Computed values

Sn₂(BF₄)F₃ (space group Pnma)
functional: r2SCAN+rVV10
V/N: 15 Å3/atom
experiment: Sn2(BF4)F3 (P21/c): volume = 16.80 Å³/atom (diffraction)

Ta₅W₁₇GeSb (space group I4mm)
functional: DFT (r2SCAN)
V/N: 17 Å3/atom

GaTiO3 (space group P1)
functional: r2SCAN+U
V/N: 10 Å3/atom

SrLa₂Co₂ThO₈ (space group P4/mmm)
functional: hybrid DFT (HSE06)
V/N: 14 Å3/atom

NiCu₂ (space group Immm)
functional: DFT (r2SCAN)
V/N: 11 Å3/atom

Sr₂Ga₃Ge (space group Fmmm)
functional: DFT (r2SCAN)
V/N: 25 Å3/atom

CsDyZnSe3 (space group Cmcm)
functional: DFT (r2SCAN)
V/N: 30 Å3/atom
experiment: volume = 29.59 Å³/atom (153 K, diffraction)

ScZr₁₁N₁₆ (space group Pm)
functional: DFT (r2SCAN)
V/N: 12 Å3/atom

AuGaS₂ (space group Ibam)
functional: r2SCAN+rVV10
V/N: 21 Å3/atom

Tl₄Sn₃O₁₂ (space group P1̄)
functional: DFT (r2SCAN)
V/N: 13 Å3/atom

pyrite-type ZnS₂
functional: DFT (r2SCAN)
V/N: 18 Å3/atom

TiBi₂ (space group Fddd)
functional: DFT (r2SCAN)
V/N: 24 Å3/atom